Benchmark for Tl (P63/mmc)

### Bulk modulus
| source | value | notes |
|---|---|---|
| AM05 | 33.1 GPa | calculated |
| RPBE | 20.3 GPa | calculated |
| HSE06 | 31.1 GPa | calculated |
| PBE | 27.13 GPa | calculated |
| LAK | 19.9 GPa | calculated |
| PBE0 | 32.6 GPa | calculated |
| r²SCAN | 32 GPa | calculated |
| PBEsol | 35.9 GPa | calculated |
| revPBE+D3(BJ) | 31.38 GPa | calculated |
| vdW-DF2 | 19.8 GPa | calculated |
| BLYP | 17.9 GPa | calculated |
| BLYP, Reuss's bound, as under hydrostatic pressure | 17.3 GPa | calculated |
| revPBE+D3 | 32.4 GPa | calculated |
| LDA | 43.7 GPa | calculated |
| expt. | 35.9 GPa | 298 K, isothermal |
| expt. | 36 GPa | - |
| expt. | 37.53 GPa | isothermal |

### Lattice constant c
| source | value | notes |
|---|---|---|
| PBEsol | 5.422 Å | calculated |
| PBE0 | 5.499 Å | calculated |
| r²SCAN | 5.476 Å | calculated |
| PBE | 5.538 Å | calculated |
| LDA | 5.422 Å | calculated |
| r2SCAN+rVV10 | 5.513 Å | calculated |
| SCAN | 5.514 Å | calculated |
| r2SCAN+D3 | 5.522 Å | calculated |
| vdW-DF-cx | 5.513 Å | calculated |
| optB88-vdW | 5.604 Å | calculated |
| revPBE | 5.704 Å | calculated |
| HSE06 | 5.505 Å | calculated |
| LAK | 5.903 Å | calculated |
| vdW-DF2 | 5.926 Å | calculated |
| expt. | 5.51 Å | hcp, 298 K |

### Young's modulus
| source | value | notes |
|---|---|---|
| PET-OMat-S (machine-learned potential) | 7.26 GPa | calculated |
| MS2 | 19 GPa | calculated |
| B3LYP | 15.2 GPa | calculated |
| revPBE+D3 | 22.9 GPa | calculated |
| vdW-DF2 | 11.2 GPa | calculated |
| HSE06 | 22.7 GPa | calculated |
| r²SCAN | 16 GPa | calculated |
| optB88-vdW | 17.4 GPa | calculated |
| PBE | 14.83 GPa | calculated |
| vdW-DF-cx | 20 GPa | calculated |
| RPBE | 14 GPa | calculated |
| PBE+D3 | 21.3 GPa | calculated |
| PBEsol | 17.82 GPa | calculated |
| vdW-DF3-opt2 | 18.9 GPa | calculated |
| expt. | 7.8 GPa | - |
| expt. | 7.89 GPa | - |

### Volume
| source | value | notes |
|---|---|---|
| r2SCAN+D3(BJ) | 29.11 Å³/atom | calculated |
| PBE+D3 | 29.56 Å³/atom | calculated |
| PBE | 31.15 Å³/atom | calculated |
| r2SCAN+rVV10 | 29.03 Å³/atom | calculated |
| HSE06 | 30.2 Å³/atom | calculated |
| r2SCANh | 29.82 Å³/atom | calculated |
| PET-MAD-S 1.6 (machine-learned potential) | 30.06 Å³/atom | calculated |
| rSCAN | 29.94 Å³/atom | calculated |
| PBEsol | 28.6 Å³/atom | calculated |
| LDA | 27.29 Å³/atom | calculated |
| revPBE+D3(BJ) | 29.56 Å³/atom | calculated |
| r²SCAN | 30.1 Å³/atom | calculated |
| PBE0 | 30.04 Å³/atom | calculated |
| BEEF-vdW | 33.34 Å³/atom | calculated |
| expt. | 28.57 Å³/atom | 297 K, diffraction |

### C12
| source | value | notes |
|---|---|---|
| r2SCAN+D4 | 32.3 GPa | calculated |
| rev-vdW-DF2 | 29.2 GPa | calculated |
| B3LYP | 20.3 GPa | calculated |
| PBEsol | 34.07 GPa | calculated |
| r2SCAN+D3 | 33.3 GPa | calculated |
| LDA | 42 GPa | calculated |
| HSE06+D3 | 37.3 GPa | calculated |
| optB86b-vdW | 30.9 GPa | calculated |
| optB88-vdW | 28.2 GPa | calculated |
| r2SCAN+rVV10 | 34.8 GPa | calculated |
| PET-MAD-S 1.6 (machine-learned potential) | 46.19 GPa | calculated |
| HSE06 | 27.3 GPa | calculated |
| r²SCAN | 30.2 GPa | calculated |
| revTPSS | 34.7 GPa | calculated |
| expt. | 35.4 GPa | single crystal, 300 K, ultrasonic pulse-echo |
| expt. | 36.6 GPa | hexagonal, single crystal, 298 K |

### C33
| source | value | notes |
|---|---|---|
| rev-vdW-DF2 | 52.6 GPa | calculated |
| MS2 | 60.6 GPa | calculated |
| revPBE+D3 | 56.1 GPa | calculated |
| optB88-vdW | 50.4 GPa | calculated |
| AM05 | 55.4 GPa | calculated |
| HSEsol | 64.2 GPa | calculated |
| PET-OMat-S (machine-learned potential) | 36.6 GPa | calculated |
| PBEsol | 62.62 GPa | calculated |
| HSE06 | 57.9 GPa | calculated |
| revPBE+D3(BJ) | 59.95 GPa | calculated |
| BLYP | 32.2 GPa | calculated |
| LDA | 67.3 GPa | calculated |
| PBE | 48.75 GPa | calculated |
| r²SCAN | 52 GPa | calculated |
| expt. | 52.8 GPa | hexagonal, single crystal, 298 K, adiabatic |
| expt. | 54.9 GPa | hexagonal, single crystal, 298 K |
| expt. | 52.91 GPa | alpha, hcp, single crystal, 295 K, adiabatic |